Calculated properties

DFT-LDA gives rock-salt SnSb [Fm3̄m] (+1% uniaxial deformation along [001], cell otherwise fixed) an electronic DOS in a window of about ±0.2 eV centered on the Fermi energy of 0.443 states/eV per atom, a mean Fermi velocity ⟨vF⟩ of 13.61 10⁵ m/s, a strain energy per atom of 1.063 meV atom⁻¹ and a uniaxial stress (+ tensile, − compressive) of 1.434 GPa.

optB88-vdW predicts that ZnSnN2 [P-6m2] has an electronic DOS in a window of about ±0.2 eV centered on the Fermi energy of 0.272 states/eV per atom.

SCAN gives Ta3Ni2Al4 [C222] an electronic DOS in a window of about ±0.2 eV centered on the Fermi energy of 0.772 states/eV per atom.

DFT (PBE) gives WTiO₄ [Cmmm] (under biaxial strain of +3% in the (010) plane) an electronic DOS in a window of about ±0.2 eV centered on the Fermi energy of 0.710 states/eV per atom.

r2SCAN meta-GGA predicts that CoNiSi₄ [R3̄m] (under biaxial strain of +1% in the (0001) plane) has an electronic DOS in a window of about ±0.2 eV centered on the Fermi energy of 0.170 states/eV per atom, a strain energy per atom of 2.949 meV atom⁻¹ and an average in-plane stress (tensile positive) of 3.790 GPa.

RPBE gives WRuN₂ [Pmm2] an electronic DOS in a window of about ±0.2 eV centered on the Fermi energy of 0.596 states/eV per atom and a mean Fermi velocity ⟨vF⟩ of 2.930 10⁵ m/s.

PBE+D3(BJ) gives Se [C2/m] (P = 1 GPa) (remark: doubtful) an electronic DOS in a window of about ±0.2 eV centered on the Fermi energy of 0.144 states/eV per atom and an enthalpy relative to the P3221 phase of 85.45 meV atom⁻¹.

LAK predicts that Co₂Pd₂Mn [R3m] has an electronic DOS in a window of about ±0.2 eV centered on the Fermi energy of 0.569 states/eV per atom, a DOS spin polarization near EF of -56.34 % and a largest on-site spin moment of 3.766 μ_B.

DFT (PBE) gives Ba₂FeNbO₆ [P4/mmm] (+1.5% (001) biaxial strain, out-of-plane dimension fixed) an electronic DOS in a window of about ±0.2 eV centered on the Fermi energy of 0.233 states/eV per atom, a DOS spin polarization near EF of -43.81 % and a largest on-site spin moment of 3.588 μ_B.

PW91 gives a nanosheet of TaSnTe₄ (remark: doubtful) an electronic DOS in a window of about ±0.2 eV centered on the Fermi energy of 0.368 states/eV per atom.

In the lab, YZn (Pm-3m) shows a C11 of 99.7 GPa (single crystal, single-crystal measurement) and a C12 of 46.5 GPa (single crystal, single-crystal measurement). DFT (PBEsol) predicts that CsCl-type YZn has an electronic DOS in a window of about ±0.2 eV centered on the Fermi energy of 1.141 states/eV per atom, a mean Fermi velocity ⟨vF⟩ of 2.911 10⁵ m/s, a VRH shear modulus G of 34.44 GPa, a Young's modulus (Voigt–Reuss–Hill average) of 87.96 GPa, a c11 of 94.89 GPa and a c12 of 51.21 GPa.

DFT (PBE) predicts that PtPd₂NiGe₄ [Pm] (-1.5% [100] uniaxial strain) has an electronic DOS in a window of about ±0.2 eV centered on the Fermi energy of 0.334 states/eV per atom, a strain energy per atom of 1.354 meV atom⁻¹ and a uniaxial stress (+ tensile, − compressive) of -1.877 GPa.

r2SCAN meta-GGA predicts that Mo₃Ag [Pm3̄m] (in the unit cell of Mo₃Ni) has an electronic DOS in a window of about ±0.2 eV centered on the Fermi energy of 0.501 states/eV per atom and a mean Fermi velocity ⟨vF⟩ of 7.482 10⁵ m/s.

SCAN gives AgAl [P6̄m2] (+2.4% uniaxial deformation along [0001], cell otherwise fixed) an electronic DOS in a window of about ±0.2 eV centered on the Fermi energy of 0.257 states/eV per atom and a mean Fermi velocity ⟨vF⟩ of 10.08 10⁵ m/s.

r2SCAN meta-GGA gives hexagonal WC (under biaxial strain of -1.5% in the (0001) plane) an electronic DOS in a window of about ±0.2 eV centered on the Fermi energy of 0.140 states/eV per atom.

DFT (PBEsol) gives Ga₂InAsSb₂ [I4̄m2] (remark: doubtful: the k-mesh, or the interpolation on it, may be too coarse) an electronic DOS in a window of about ±0.2 eV centered on the Fermi energy of 0.385 states/eV per atom.

PBE+D3(BJ) gives TaMoN₂Br₂ [P6̄m2] an electronic DOS in a window of about ±0.2 eV centered on the Fermi energy of 0.785 states/eV per atom.

DFT (PBE) predicts that CoNiCu [Imm2] has an electronic DOS in a window of about ±0.2 eV centered on the Fermi energy of 1.139 states/eV per atom, a mean Fermi velocity ⟨vF⟩ of 2.388 10⁵ m/s, a DOS spin polarization near EF of -73.30 % and a largest on-site spin moment of 1.661 μ_B.

RPBE predicts that LuCo₂GeSi [I4mm] has an electronic DOS in a window of about ±0.2 eV centered on the Fermi energy of 0.564 states/eV per atom.

LDA+SOC gives CuSnO₂ [P4mm] (-1% [100] uniaxial strain) an electronic DOS in a window of about ±0.2 eV centered on the Fermi energy of 0.434 states/eV per atom and a mean Fermi velocity ⟨vF⟩ of 3.359 10⁵ m/s.

As measured, Fe (bcc, Im-3m) has a shear modulus of 81.6 GPa. As measured, Fe (α, Im-3m) has a Young's modulus of 210 GPa (293 K). DFT (PBEsol) predicts that hcp Fe has an electronic DOS in a window of about ±0.2 eV centered on the Fermi energy of 1.182 states/eV per atom, a mean Fermi velocity ⟨vF⟩ of 3.789 10⁵ m/s, a VRH shear modulus G of 207.4 GPa, a Young's modulus (Voigt–Reuss–Hill average) of 513.0 GPa, a c11 of 605.0 GPa and a c12 of 195.1 GPa.

DFT (PBE) predicts that Li₂PtC₂ [P3̄m1] (-0.5% [112̄0] uniaxial strain) has an electronic DOS in a window of about ±0.2 eV centered on the Fermi energy of 0.022 states/eV per atom, a strain energy per atom of 0.047 meV atom⁻¹ and a uniaxial stress (+ tensile, − compressive) of -0.137 GPa.

r2SCAN meta-GGA gives Zr₂HfCN₂ [P3m1] an electronic DOS in a window of about ±0.2 eV centered on the Fermi energy of 0.276 states/eV per atom.

r2SCAN+rVV10 gives ZrHf₂Nb₂N₅ [R3m] (in the unit cell of ZrTi₂Nb₂N₅) (remark: doubtful) an electronic DOS in a window of about ±0.2 eV centered on the Fermi energy of 0.313 states/eV per atom.